{"formula": "Bi₂CmO₄Br", "sg": "P4/mmm", "xc": "HSE06", "computed E_g (direct) [eV]": 1.77}
{"formula": "C₄H₇BF₂N₂O₂", "sg": "P2₁/c", "xc": "HSE06", "computed E_g (direct) [eV]": 4.30, "computed band gap with SOC [eV]": 4.30}
{"formula": "Ra2InO3F", "sg": "P4/nmm", "xc": "r2SCAN", "computed E_g (direct) [eV]": 2.88, "computed band gap with SOC [eV]": 2.44}
{"formula": "IrMnO₆", "sg": "C2", "xc": "HSE06", "computed E_g (direct) [eV]": 1.61}
{"formula": "O₂Si", "sg": "Ima2", "xc": "HSE06", "computed E_g (direct) [eV]": 7.70, "computed band gap with SOC [eV]": 7.45, "experiment": "O2Si (P3221): optical gap = 8.5 eV (the onset of absorption, not the exciton's peak, at 80 K, by optical absorption, on a single crystal); O2Si (P42/mnm): optical gap = 8.75 eV (single crystal, 290 K, optical absorption threshold)"}
{"formula": "LuBi3O4Cl4", "sg": "Amm2", "xc": "HSE06", "computed E_g (direct) [eV]": 3.85, "computed band gap with SOC [eV]": 3.40, "computed E_g^dir (with SOC) [eV]": 3.40}
{"formula": "Br₈FeNa₃Tl₃", "sg": "C2/m", "xc": "HSE06", "computed E_g (direct) [eV]": 3.59, "computed band gap with SOC [eV]": 3.44}
{"formula": "Cs₂Ga₂O₇Sb₂", "sg": "P3̄m1", "xc": "HSE06", "computed E_g (direct) [eV]": 4.76, "computed band gap with SOC [eV]": 4.66, "computed E_g^dir (with SOC) [eV]": 4.75}
{"formula": "Cs4AuI3", "sg": "Cmmm", "xc": "HSE06", "computed E_g (direct) [eV]": 4.04, "computed band gap with SOC [eV]": 3.94, "computed E_g^dir (with SOC) [eV]": 3.99}
{"formula": "Ag2PdF4", "sg": "P21/c", "xc": "HSE06", "computed E_g (direct) [eV]": 3.01, "computed band gap with SOC [eV]": 2.85}
{"formula": "BaLa₂O₅Ti", "sg": "Immm", "xc": "HSE06", "computed E_g (direct) [eV]": 0.13}
{"formula": "Cs2ReO2S2", "sg": "C2/c", "xc": "HSE06", "computed E_g (direct) [eV]": 1.77}
{"formula": "CsGdBeS3", "sg": "Cmcm", "xc": "r²SCAN+rVV10", "computed E_g (direct) [eV]": 3.03}
{"formula": "BaSr(O2)2", "sg": "C2/m", "xc": "HSE06", "computed E_g (direct) [eV]": 4.70, "computed band gap with SOC [eV]": 4.70}
{"formula": "Bi₂MgO₆", "sg": "P4₂/mnm", "xc": "HSE06", "computed E_g (direct) [eV]": 1.04, "computed band gap with SOC [eV]": 1.09, "computed E_g^dir (with SOC) [eV]": 1.09, "experiment": "band gap = 1.66 eV (trirutile, powder, UV-Vis diffuse reflectance), band gap = 1.8 eV (approximate, n-type conducting)"}
{"formula": "FeO₁₂P₄", "sg": "P1̄", "xc": "HSE06", "computed E_g (direct) [eV]": 2.05}
{"formula": "Ag₂BrCl₂Li", "sg": "Cmc2₁", "xc": "HSE06", "computed E_g (direct) [eV]": 3.34, "computed band gap with SOC [eV]": 3.22}
{"formula": "Br₂Cl₄Cs₂Pu", "sg": "I4/mmm", "xc": "r²SCAN+rVV10", "computed E_g (direct) [eV]": 0.89, "computed band gap with SOC [eV]": 0.64}
{"formula": "Ag₄Br₃Cl", "sg": "Pmmn", "xc": "HSE06", "computed E_g (direct) [eV]": 2.64, "computed band gap with SOC [eV]": 2.41}
{"formula": "Cl₅KTl₂V", "sg": "Immm", "xc": "HSE06", "computed E_g (direct) [eV]": 3.44, "computed band gap with SOC [eV]": 3.17}
{"formula": "Na3WH8", "sg": "I-42m", "xc": "HSE06", "computed E_g (direct) [eV]": 2.74}
{"formula": "O₂Ta", "sg": "P2₁/c", "xc": "HSE06", "computed E_g (direct) [eV]": 1.37, "computed band gap with SOC [eV]": 0.92, "computed E_g^dir (with SOC) [eV]": 1.34, "experiment": "O2Ta (P42/mnm): band gap = 0.3 eV (film, spectroscopic ellipsometry)"}
{"formula": "B₆CdHfO₁₈Sr₆", "sg": "R3̄", "xc": "HSE06", "computed E_g (direct) [eV]": 6.10, "computed band gap with SOC [eV]": 6.01, "computed E_g^dir (with SOC) [eV]": 6.10}
{"formula": "CuAl(SO₄)₂Cl·14H₂O", "sg": "P1̄", "xc": "HSE06", "computed E_g (direct) [eV]": 4.93}
{"formula": "Ag₂In₂S₃Se", "sg": "C2", "xc": "HSE06", "computed E_g (direct) [eV]": 1.35, "computed band gap with SOC [eV]": 1.34}
{"formula": "C₂₀H₁₂Cl₄N₂O₂", "sg": "P1̄", "xc": "HSE06", "computed E_g (direct) [eV]": 4.22, "computed band gap with SOC [eV]": 4.22}
{"formula": "C10H14GeN6O4", "sg": "C2/c", "xc": "HSE06", "computed E_g (direct) [eV]": 4.03, "computed band gap with SOC [eV]": 3.96}
{"formula": "Bi₃O₆Y", "sg": "R3̄", "xc": "HSE06", "computed E_g (direct) [eV]": 3.61, "computed band gap with SOC [eV]": 3.21, "computed E_g^dir (with SOC) [eV]": 3.33}
{"formula": "Al₂B₂O₇V", "sg": "R32", "xc": "HSE06", "computed E_g (direct) [eV]": 3.63}
{"formula": "C₂₆H₂₂Cl₂IrN₆", "sg": "P1̄", "xc": "HSE06", "computed E_g (direct) [eV]": 1.24, "computed band gap with SOC [eV]": 0.90}
{"formula": "ClH₂LaO₂", "sg": "Pnma", "xc": "HSE06", "computed E_g (direct) [eV]": 6.33, "computed band gap with SOC [eV]": 6.30}
{"formula": "CsLiPaS₃", "sg": "Cmcm", "xc": "r²SCAN+rVV10", "computed E_g (direct) [eV]": 0.84, "computed band gap with SOC [eV]": 0.67}